{"compound": "NbW2MoS8", "space_group": "No. 156", "system": "biaxial ε∥ = +1.6%, (0001) plane", "method": "r2SCAN+rVV10", "calculated energy band gap [eV]": 0.00}
{"compound": "B2 TiRu", "space_group": "Pm-3m", "system": "+1.6% biaxial strain in the (110) plane", "method": "r²SCAN", "calculated energy band gap [eV]": 0.00, "measured": "unstrained TiRu (B2, Pm-3m): band gap = 0 eV (a metal, no gap)"}
{"compound": "zinc-blende Si0.5Ge0.5", "method": "GW (G₀W₀@PBE)", "calculated energy band gap [eV]": 1.02, "measured": "Si0.5Ge0.5 (alloy, amorphous): optical gap = 1.45 eV (film, hydrogenated a-Si,Ge:H, about 50 at.% Ge, glow discharge, Tauc plot)"}
{"compound": "Li2HOI", "space_group": "Pnma", "method": "PBE0@PBE", "calculated energy band gap [eV]": 6.07}
{"compound": "HfTiO4", "space_group": "Pc", "method": "r²SCAN", "calculated energy band gap [eV]": 3.31, "measured": "HfTiO4 (orthorhombic, Pbcn): optical gap = 3.42 eV (nanostructure, nanocrystalline sputtered film, allowed indirect transition, optical transmission)"}
{"compound": "BeBrCl", "space_group": "No. 46", "method": "HSE06@PBE", "calculated energy band gap [eV]": 7.01}
{"compound": "ordered GaP0.5As0.5", "space_group": "No. 26", "system": "+3.6% axial strain in the [010] direction", "method": "WC", "calculated energy band gap [eV]": 0.46, "measured": "unstrained GaP0.5As0.5 (alloy, F-43m): band gap = 2.0 eV (300 K)"}
{"compound": "Cu3In2AlO6", "space_group": "C2/m", "method": "optB88-vdW", "calculated energy band gap [eV]": 0.53}
{"compound": "BaSnZr2O6", "space_group": "No. 38", "method": "HSE06@PBE", "calculated energy band gap [eV]": 4.51}
{"compound": "MoNbSe4", "space_group": "No. 65", "method": "GGA-PBE", "calculated energy band gap [eV]": 0.00}
{"compound": "shcherbinaite (vanadium pentoxide)", "method": "DFT-LDA", "remark": "doubtful: it relaxed to a cell whose proportions differ from the given one's by over 8%", "calculated energy band gap [eV]": 1.23, "measured": "band gap = 2.23 eV"}
{"compound": "SrCaSn2O6", "space_group": "P4/mmm", "method": "HSE", "calculated energy band gap [eV]": 2.82}
{"compound": "SnGe2SiS5", "space_group": "No. 8", "method": "HSE06@PBE", "calculated energy band gap [eV]": 1.20}
{"compound": "ScBi2GaO6", "space_group": "No. 146", "system": "-1% axial strain in the [0001] direction", "method": "revPBE", "calculated energy band gap [eV]": 3.07}
{"compound": "MgIn2HfO6", "space_group": "No. 164", "method": "HSE03", "calculated energy band gap [eV]": 2.66}
{"compound": "ordered Cs0.5Na0.5F", "space_group": "No. 166", "method": "WC", "calculated energy band gap [eV]": 5.70}